DFT results

NaSrAs in P-62m | r2SCAN+rVV10 | ρ$_{calc}$ 3.85 g/cm3 | E$_{hull}$ (compound itself excluded from the hull) -78 meV per atom | atomization energy per atom 3.12 eV/atom
Hf$_{2}$NiGa$_{3}$ in Cm, no. 8 | r²SCAN | bulk modulus B 141 GPa
Sr4Bi2O in I4mm | derived from G0W0 from HSE06 | band gap increase from HSE06 to G0W0 0.53 eV
KInO$_{2}$ in R$\bar{3}$m, no. 166 | derived from the RPA on formation and cohesion (on r2SCAN's orbitals) | RPA-calculated energy of formation per atom of oxygen -3.70 eV
Ca2Pt2Ge in C2/c | r²SCAN | G 38 GPa | Young's modulus 100 GPa
eta-carbide Mo$_{4}$Co$_{2}$C | GGA-PBEsol | average volume per atom 12.4 Å^3/atom
Rb$_{2}$NaAlO$_{3}$ in C2/m, no. 12 | HSE | calculated energy band gap 4.35 eV
SiAs$_{4}$Te$_{7}$ in P$\bar{3}$m1, no. 164, (10$\bar{1}$4) facet | r2SCAN+rVV10 | γ$_{surf}$ 0.37 J m⁻²
Pb$_{4}$SnTe$_{5}$ in R$\bar{3}$m, no. 166 | HSE06 with spin-orbit coupling | calculated energy band gap 0.12 eV [measured: Pb0.8Sn0.2Te (alloy, Fm-3m): band gap 0.21 eV (300 K, p-type, near-surface region, from extrapolation of capacitance curve, electrolyte capacitance-voltage)]
FeAl in Pm$\bar{3}$m, no. 221, spin polarisation off | r²SCAN | average volume per atom 11.5 Å^3/atom [measured: FeAl (Pm-3m): volume 12.32 Å³/atom (diffraction)]
La$_{2}$InGa$_{2}$ in Cmmm, no. 65 | a learned potential, quasi-harmonic to first order, on a structure that the potential relaxed and DFT didn't | orientationally averaged coefficient of linear thermal expansion α at 300 K from a machine-learned interatomic potential 14.2 ppm/°C | Grüneisen γ (300 K, ML potential) 1.53 | (∂P/∂T)_V at 300 K from a machine-learned interatomic potential 2.36 MPa/K | lattice thermal expansion coefficient (1/a)(da/dT) at 300 K with an ML potential 10.7 ppm/°C | linear thermal expansivity parallel to b at T = 300 K (machine-learned force field) 23.7 ppm/°C | thermal expansion coefficient along the c axis at 300 K from a machine-learned potential 8.3 ppm/°C
MgCu$_{6}$Al$_{6}$ in Immm, no. 71 | r²SCAN | G 60 GPa | Young's modulus 155 GPa
Mn$_{12}$Ge$_{5}$ in I4/m, no. 87 | r²SCAN | G 44 GPa | Young's modulus 110 GPa
nevskite (BiSe) in P$\bar{3}$m1, no. 164 | HSE06 with spin-orbit coupling | calculated energy band gap 0.00 eV
BiCu$_{7}$O$_{12}$ in Im$\bar{3}$, no. 204 | r2SCAN+U | G 95 GPa | Young's modulus 245 GPa
MgGaAlS$_{4}$ in I$\bar{4}$, no. 82 | r²SCAN | net magnetic moment μ 0.00 μB per atom
CoAl$_{2}$O$_{4}$ spinel | r²SCAN | maximum magnetic moment on an individual atom 2.43 Bohr magnetons | magnetization 0.00 T | E(lowest non-FM order) − E(FM) -17 meV per magnetic atom [measured: ordered moment 1.9 μB (spinel, for Co, 3 K, neutron powder diffraction)]
TiPtSi in Pnma | r²SCAN | average volume per atom 14.8 Å^3/atom
LiCu$_{2}$PS$_{4}$ in I$\bar{4}$2m, no. 121 | HSE | calculated min. direct gap 2.86 eV
Co$_{3}$Al$_{2}$Sn$_{2}$ in Immm, no. 71 | PBEsol+DMFT at 600 K with a fixed double counting | relative DMFT spectral weight of the magnetic ions at the poorer gap edge (taken as 0 for no gap or a gap set by a wide band) 0.00 % | site-averaged persistent magnetic moment μ_Co in DMFT 0.23 Bohr magnetons
Ho$_{2}$V$_{2}$O$_{7}$ in Fd$\bar{3}$m, no. 227 | HSE (remark: 4f levels left out) | calculated energy band gap 2.04 eV
hexagonal ZrO in P-62m | r²SCAN | average volume per atom 12.9 Å^3/atom [measured: ZrO (Fm-3m): volume 12.33 Å³/atom (diffraction)]
PtC8S4F12 in P21/c | r2SCAN+D4 | net magnetic moment μ 0.00 μB per atom
Li(NH$_{3}$)BH$_{4}$ in Pnma, no. 62 | r2SCAN+rVV10 | net magnetic moment μ 0.00 μB per atom